First-principles data

r²SCAN run on Nb2MoTcB6 [Amm2] finished: V/N = 9.6 A^3/atom
rev-vdW-DF2 run on Pb₂Ta₂CS₂ [R-3m, No. 166] finished: V/N = 20.2 A^3/atom
r²SCAN run on anti-bixbyite Ca₃N₂ finished: V/N = 18.5 A^3/atom
r²SCAN run on AlNiTa [F-43m, No. 216] finished: V/N = 15.8 A^3/atom
HSE run on Sn₂CuLiTe₂Se [R3m, No. 160] finished: V/N = 25.9 A^3/atom
r²SCAN run on Ni₂PO₄F [P2₁/c, No. 14] finished: V/N = 11.6 A^3/atom
r²SCAN+rVV10 run on InBaP₂N₅ [P2₁2₁2₁, No. 19] finished: V/N = 13.9 A^3/atom
r²SCAN+U run on Mo₂O₁₁P₂ [Fmm2, No. 42] finished: V/N = 13.7 A^3/atom [lab value: Mo2O11P2 (Pnma): volume 13.79 Å³/atom (diffraction)]
r²SCAN+rVV10 run on Hf₅CoPrBa₅O₁₈ [R3, No. 146] finished: V/N = 14.3 A^3/atom
r²SCAN run on PtCs₂ [P6₃/mmc, No. 194] finished: V/N = 38.0 A^3/atom
r²SCAN+rVV10 run on SnO [Pbca, No. 61] finished: V/N = 19.0 A^3/atom [lab value: SnO (P4/nmm): volume 17.46 Å³/atom (diffraction)]
r²SCAN run on RuCo₂VTaTiCaSb₄ [R3m, No. 160] finished: V/N = 19.9 A^3/atom
r²SCAN run on Al₂NdC₂ [P-3m1, No. 164] finished: V/N = 13.6 A^3/atom
r²SCAN run on Ra2ZrSi2O8 [P4bm] finished: V/N = 15.9 A^3/atom
r²SCAN run on WTe2 [Pnma] finished: V/N = 27.9 A^3/atom
r²SCAN+U run on KBaFeWO5F [C2] finished: V/N = 13.6 A^3/atom
r²SCAN run on AlZnON [Pca2₁, No. 29] finished: V/N = 11.0 A^3/atom
r²SCAN run on WZr₄Ge₃ [P-31m, No. 162] finished: V/N = 18.7 A^3/atom
DFT-LDA run on Os₃WSc₂ [P6₃/mmc, No. 194] finished: V/N = 16.4 A^3/atom
r²SCAN+rVV10 run on ordered Mg₀.₆₂₅Hg₀.₃₇₅Se₂ [R-3, No. 148] finished: V/N = 23.4 A^3/atom
r²SCAN run on LaIr2Sn2 [P4/nmm] finished: V/N = 21.9 A^3/atom
rev-vdW-DF2 run on BiTe₄ [R-3m, No. 166] finished: V/N = 33.2 A^3/atom
r²SCAN+rVV10 run on AgCuZnGaS4 [I-4] finished: V/N = 19.6 A^3/atom
r²SCAN+rVV10 run on Y₃N₂ [R-3m, No. 166] finished: V/N = 18.3 A^3/atom